First-principles data

Task: estimate the DFT-r2SCAN result for CoIrTi4 (P4/mmm, no. 123) (shear strain of +3.6% between the [100] and [001] directions).
Answer: magnetic moment 0.08 μ_B/atom

Q: What does PET-OMAD-S (machine-learned potential) give for Ga5Al2N7 (Imm2) (Imm2 order with 29% unlike pairs)?
A: The G_H is 103.5 GPa, the VRH Young's modulus is 261.4 GPa, the Poisson's ratio (Voigt–Reuss–Hill average) is 0.263, the empirically predicted hardness H_V is 15.62 GPa, the speed of sound (longitudinal, polycrystalline) is 7.768 km/s and the v_t (polycrystal) is 4.402 km/s.

Q: What does TPSS give for KLaSeTe (R3m, no. 160)?
A: The m_e* is 0.64 mₑ.

Task: estimate the DFT-r2SCAN result for SrCa2Te3 (P-3m1).
Answer: mean atomic volume 34.3 Å³ per atom

Task: estimate the MS2 result for Rh2ScYbTe2 (P-4m2, no. 115).
Answer: density of electronic states g(E) within roughly 0.2 eV on either side of the Fermi level 0.558 states/eV per atom

Q: What does EAM (force field) give for Mo3W2Ta3 (Imm2, no. 44) (remark: without LO-TO splitting)?
A: The maximum zone-center phonon frequency (no LO-TO splitting) is 241 cm^-1.

Q: What does MACE-MPA-0 (machine-learned potential) give for Pb7Se3Te4 (R-3m, no. 166) (R-3m atomic arrangement with 43% mixed pairs)?
A: The lowest q = 0 optical phonon frequency ν_opt (minus sign if imaginary) is 20.89 cm^-1.

When C4H5N3O2 (P1) at ambient pressure is measured, the volume is 9.69 Å³/atom (105 K, diffraction).
Task: estimate the PET-MAD-S 1.6+D3(BJ) (machine-learned potential) result for C4H5N3O2 (P1, no. 1) (external pressure of 2 GPa).
Answer: mean atomic volume 8.4 Å³ per atom

Task: estimate the r2SCAN+SOC result for vanadium(II) selenide (P6_3/mmc, no. 194) ((0001) biaxial strain, ε = -2%) (remark: not the ground state; doubtful: the average over energy may be far from the value at the Fermi level itself, and can even change the other way).
Answer: density of electronic states g(E) within roughly 0.2 eV on either side of the Fermi level 0.088 states/eV per atom

Experiment gives Li2CdGeS4 (Pmn21) a volume of 21.10 Å³/atom (296 K, diffraction).
Task: estimate the vdW-DF3-opt2 result for Li2CdGeS4 (I-42m).
Answer: mean atomic volume 21.0 Å³ per atom

Task: estimate the DFT-PBEsol result for magnesium monosulfide (P3m1, no. 156).
Answer: m_e* 0.25 mₑ

Task: estimate the mBEEF result for Sn3Pd (Cmce, no. 64).
Answer: computed electronic band gap 0.00 eV